Computed values

compound & space group & case & method & remark & average volume per atom [Å³/atom] & measured \\
\hline
Si$_{2}$CN$_{4}$ & Aea2 & under biaxial strain of -2.4% in the (001) plane & GFN1-xTB (tight binding) & - & 14 & - \\
NiIrCl6 & C2 & -4.5% uniaxial strain along [100] & DFT-LDA & - & 19 & - \\
TaVO$_{5}$ & I4mm & under 5 GPa pressure & PET-OMat-S+D3(BJ) (machine-learned potential) & - & 17 & TaVO5 (Pnma) at ambient pressure: volume = 16.19 Å³/atom (diffraction) \\
β-nickel monoaluminide & - & under biaxial strain of -1.5% in the (111) plane & GGA-PBE & - & 12 & unstrained NiAl (Pm-3m): volume = 11.96 Å³/atom (diffraction) \\
Mg2Zn2TeSe3 & Fmm2 & +0.75% biaxial strain in the (001) plane & SevenNet-0 (machine-learned potential) & - & 27 & - \\
zirconium tetrachloride & P2/c & under 4 GPa pressure & PBE+D3(BJ) & - & 23 & ZrCl4 (P2/c) at ambient pressure: volume = 27.82 Å³/atom (diffraction) \\
silver aluminum sulfide & Pm & - & GGA-PBEsol & - & 19 & AgAlS2 (P3m1): volume = 18.14 Å³/atom (diffraction) \\
Si$_{2}$CGe & P3m1 & under 12 GPa pressure & DFT-LDA & - & 13 & - \\
B2 LiMg & Pm$\bar{3}$m & under 6 GPa pressure & MEAM (force field) & - & 16 & - \\
V2In3MnO9 & Ama2 & - & PBE+U & - & 13 & - \\
IrNiGeSi & Pm & -1.5% biaxial strain in the (001) plane & rev-vdW-DF2 & - & 14 & - \\
scandium arsenide & F$\bar{4}$3m & - & MS2 & - & 29 & ScAs (Fm-3m): volume = 20.39 Å³/atom (diffraction) \\
reidite-type hafnium silicate & - & - & GGA-PBE & - & 10 & HfSiO4 (I41/amd): volume = 10.73 Å³/atom (diffraction) \\
InCuO & Cmme & under 15 GPa pressure & SevenNet-0 (machine-learned potential) & doubtful: it relaxed to a cell whose proportions differ from the given one's by over 8% & 13 & - \\
InAlBN3 & P3m1 & - & GGA-PBE & - & 11 & - \\
Hg$_{2}$SSe & P3m1 & under biaxial strain of -1.2% in the (0001) plane & Stillinger-Weber (force field) & - & 26 & - \\